We ran HSEsol on a sheet of ordered GaSe0.75S0.25 (biaxial strain ε∥ = -1%) and found that its calculated band gap is 3.19 eV.

We ran PW91 on ordered Hf0.5Zr0.5Se2 (Cmmm) and found that its calculated band gap is 0.00 eV.

We ran PBEsol on a sheet of germanium monophosphide (biaxial strain ε∥ = -0.5%) and found that its calculated band gap is 1.60 eV.

Experiment gives Al0.5In0.5N (alloy, wurtzite, P63mc) an optical gap of 2.56 eV (film, sputtered on sapphire, degenerate n-type 10^20-10^21 cm-3, Burstein-Moss shifted). When InAlN2 (P3m1) (on the lattice of ScAlN2) is calculated with revPBE, the calculated band gap is 0.95 eV.

When WSTe (R3m) (+2.25% shear strain between [0001] and [1-100]) is calculated with LDA, the calculated band gap is 0.34 eV.

We ran HSE06 on HfZrSi2O8 (C222) and found that its calculated band gap is 5.31 eV.

When ordered AlAs0.5Sb0.5 (P-4m2) (using the Al2PSb cell parameters) is calculated with HSE06, the calculated band gap is 1.37 eV.

When a sheet of HfSnS2Te2 is calculated with PBEsol, the calculated band gap is 0.00 eV.

When NaGe2N3 (Cmc2_1) (-2.25% strain along [010], no Poisson relaxation) is calculated with r2SCAN+D3(BJ)-ATM, the calculated band gap is 3.35 eV.

We ran PBEsol on ordered Sn0.5Si0.5O2 (C222_1) (+2% biaxial strain in (001), no Poisson relaxation) and found that its calculated band gap is 3.04 eV.

Experiment gives HgCl2 (Pnma) a band gap of 4.4 eV. We ran HSE06@PBE on corrosive sublimate (R-3m) and found that its calculated band gap is 3.21 eV.

In the lab, LiGaS2 (orthorhombic Pna21) shows a band gap of 4.15 eV (single crystal, optical absorption). We ran PBEsol+D3(BJ) on lithium gallium disulfide (P2_1) and found that its calculated band gap is 2.38 eV.

In the lab, unstrained KCl (NaCl type, Fm-3m) shows a band gap of 8.5 eV. We ran WC on rock-salt muriate of potash (Fm-3m) (-3.6% biaxial strain in (001), no Poisson relaxation) and found that its calculated band gap is 5.20 eV.

When Sc2AlN3 (P-3m1) (+2.4% strain along [0001], no Poisson relaxation) is calculated with HSE06, the calculated band gap is 1.59 eV.

We ran r2SCAN on ZrSi3O8 (P-4m2) and found that its calculated band gap is 5.24 eV.

As measured, WS2 (R3m) has an optical gap of 2.07 eV (3R). We ran PBE0@PBE on 3R-WS2 (R3m) and found that its calculated band gap is 2.14 eV.

Experiment gives unstrained SnS2 (berndtite, P-3m1) a band gap of 2.1 eV. We ran HSE06@PBE on stannic sulfide (Fd-3m) (+2.25% biaxial strain in (001), no Poisson relaxation) and found that its calculated band gap is 1.99 eV.

We ran HSE06@PBE on Cd4Mg3ZnTe8 (I-4m2) (at 0.5 GPa) and found that its calculated band gap is 2.07 eV.

When Sc5InN6 (P2/m) (+2% strain along [010], no Poisson relaxation) is calculated with PBEsol0, the calculated band gap is 2.17 eV.

When a sheet of NiTa2S4 is calculated with revPBE, the calculated band gap is 0.00 eV.

We ran r2SCAN+D3(BJ) on InGa2Sb2As (Cm) and found that its calculated band gap is 0.00 eV.

We ran RPBE on PtAg (Pm) and found that its calculated band gap is 0.00 eV.

We ran PBE on PdAuSn8 (C222) ([010] axis strained uniaxially by -1.6%) and found that its calculated band gap is 0.00 eV.

When Ru11Pt (Pmm2) is calculated with LDA (VWN), the calculated band gap is 0.00 eV.